Simulation summary

We ran MACE-MPA-0 (machine-learned potential) on HfSnTe4 (space group I-4) and found that its arithmetic mean of the Voigt and Reuss shear moduli is 6.62 GPa, its modulus of elasticity (Hill average) is 16.26 GPa, its elastic tensor component C11 is 16.65 GPa, its elastic tensor component C12 is 3.64 GPa, its elastic tensor component C13 is 8.15 GPa and its elastic tensor component C33 is 17.41 GPa.
When WO3 (space group Pm-3m) is calculated with r2SCAN, the arithmetic mean of the Voigt and Reuss shear moduli is 135.9 GPa, the modulus of elasticity (Hill average) is 346.4 GPa, the elastic tensor component C11 is 663.0 GPa, the elastic tensor component C12 is 51.73 GPa and the elastic tensor component C44 is 73.49 GPa.
We ran PBEsol on ZnHg2Te3 (space group C2) and found that its arithmetic mean of the Voigt and Reuss shear moduli is 17.12 GPa and its modulus of elasticity (Hill average) is 44.12 GPa.
We ran PET-MAD-S 1.6 (machine-learned potential) on Sn2GeS3 (space group P-3m1) and found that its arithmetic mean of the Voigt and Reuss shear moduli is 32.02 GPa, its modulus of elasticity (Hill average) is 80.76 GPa, its elastic tensor component C11 is 94.80 GPa, its elastic tensor component C12 is 29.65 GPa, its elastic tensor component C13 is 43.73 GPa and its elastic tensor component C33 is 83.72 GPa.
When BaSrTi2O6 (space group Fm-3m) is calculated with SevenNet-0 (machine-learned potential), the arithmetic mean of the Voigt and Reuss shear moduli is 99.36 GPa, the modulus of elasticity (Hill average) is 247.7 GPa, the elastic tensor component C11 is 288.2 GPa, the elastic tensor component C12 is 100.1 GPa, the elastic tensor component C44 is 103.1 GPa and the ν (Hill average) is 0.246.
When indium nitride (InN) is calculated with GFN1-xTB (tight binding), the arithmetic mean of the Voigt and Reuss shear moduli is 28.56 GPa, the modulus of elasticity (Hill average) is 76.24 GPa, the elastic tensor component C11 is 118.8 GPa, the elastic tensor component C12 is 56.96 GPa, the elastic tensor component C13 is 52.35 GPa and the elastic tensor component C33 is 131.1 GPa. Experiment gives InN (P63mc) a C12 of 104 GPa (298 K). Experiment gives InN (P63mc) a C11 of 225 GPa (film, grazing-incidence inelastic x-ray scattering), a C13 of 108 GPa (film, grazing-incidence inelastic x-ray scattering) and a C33 of 265 GPa (film, grazing-incidence inelastic x-ray scattering).
When CuAu-I ordered InGaAs2 (space group P-4m2) is calculated with SevenNet-0 (machine-learned potential), the arithmetic mean of the Voigt and Reuss shear moduli is 20.93 GPa, the modulus of elasticity (Hill average) is 54.77 GPa, the elastic tensor component C11 is 78.22 GPa, the elastic tensor component C12 is 26.62 GPa, the elastic tensor component C13 is 36.29 GPa and the elastic tensor component C33 is 73.72 GPa.
When cubic dicalcium germanide is calculated with PET-OMat-S (machine-learned potential), the arithmetic mean of the Voigt and Reuss shear moduli is 22.06 GPa, the modulus of elasticity (Hill average) is 54.10 GPa, the elastic tensor component C11 is 73.93 GPa, the elastic tensor component C12 is 12.42 GPa, the elastic tensor component C44 is 17.62 GPa and the ν (Hill average) is 0.226.
When ZrSe2 (space group P-3m1) is calculated with LDA (remark: doubtful), the arithmetic mean of the Voigt and Reuss shear moduli is 29.94 GPa, the modulus of elasticity (Hill average) is 71.26 GPa, the elastic tensor component C11 is 120.8 GPa, the elastic tensor component C12 is 25.63 GPa, the elastic tensor component C13 is 8.38 GPa and the elastic tensor component C33 is 52.40 GPa.
We ran PET-OMat-S (machine-learned potential) on HfNbO4 (space group P21212) and found that its arithmetic mean of the Voigt and Reuss shear moduli is 66.71 GPa, its modulus of elasticity (Hill average) is 180.2 GPa, its ν (Hill average) is 0.350, its aggregate compressional wave velocity V_P is 6.221 km/s, its isotropic aggregate V_S is 2.985 km/s and its Debye temperature from elastic constants is 431.8 K.
We ran EAM (force field) on Fe3Pt5 (space group Pm) and found that its arithmetic mean of the Voigt and Reuss shear moduli is 62.28 GPa, its modulus of elasticity (Hill average) is 170.7 GPa, its ν (Hill average) is 0.370, its aggregate compressional wave velocity V_P is 4.133 km/s, its isotropic aggregate V_S is 1.878 km/s and its Debye temperature from elastic constants is 265.1 K.
When NiAgRu2 (space group P4mm) is calculated with SevenNet-0 (machine-learned potential), the arithmetic mean of the Voigt and Reuss shear moduli is 41.02 GPa, the modulus of elasticity (Hill average) is 114.8 GPa, the elastic tensor component C11 is 259.0 GPa, the elastic tensor component C12 is 113.8 GPa, the elastic tensor component C13 is 193.5 GPa and the elastic tensor component C33 is 230.3 GPa.
We ran PET-OMat-S (machine-learned potential) on AlGd3Ge (space group Pm-3m) and found that its arithmetic mean of the Voigt and Reuss shear moduli is 54.56 GPa, its modulus of elasticity (Hill average) is 123.4 GPa, its elastic tensor component C11 is 171.6 GPa, its elastic tensor component C12 is -2.35 GPa, its elastic tensor component C44 is 39.56 GPa and its ν (Hill average) is 0.131.
We ran GFN1-xTB (tight binding) on wurtzite gallium arsenide and found that its arithmetic mean of the Voigt and Reuss shear moduli is 29.91 GPa, its modulus of elasticity (Hill average) is 76.14 GPa, its energy difference ΔE with respect to the zincblende phase is 4.90 meV/atom, its ν (Hill average) is 0.273, its H_V (empirical estimate) is 4.516 GPa and its aggregate compressional wave velocity V_P is 4.381 km/s. Experimentally, GaAs (F-43m) has a shear modulus of 48.7 GPa, a Young's modulus of 117 GPa and a Knoop hardness of 7.35 GPa (Knoop microindentation). Experimentally, GaAs (cubic, F-43m) has a longitudinal speed of sound of 5.2 km/s. Experimentally, GaAs (sphalerite, F-43m) has a Poisson's ratio of 0.29.
We ran PET-MAD-S 1.6 (machine-learned potential) on Zn2Cu3Ca (space group Cmmm) and found that its arithmetic mean of the Voigt and Reuss shear moduli is 38.51 GPa, its modulus of elasticity (Hill average) is 99.98 GPa, its ν (Hill average) is 0.298, its aggregate compressional wave velocity V_P is 4.561 km/s, its isotropic aggregate V_S is 2.447 km/s and its Debye temperature from elastic constants is 325.9 K.
We ran PBEsol on rock-salt RbF (space group Fm-3m) and found that its arithmetic mean of the Voigt and Reuss shear moduli is 14.48 GPa, its modulus of elasticity (Hill average) is 37.26 GPa, its elastic tensor component C11 is 60.09 GPa, its elastic tensor component C12 is 13.63 GPa and its elastic tensor component C44 is 10.45 GPa. As measured, it has a shear modulus of 13 GPa (rocksalt), a Young's modulus of 33.35 GPa (NaCl structure, polycrystal, 298 K, Voigt-Reuss-Hill average of single-crystal constants, from single-crystal elastic constants), a C11 of 55.2 GPa (NaCl type, single crystal, 298 K), a C12 of 13.95 GPa (NaCl structure, single crystal, 298 K, adiabatic, ultrasonic) and a C44 of 9.1 GPa (rock salt, single crystal).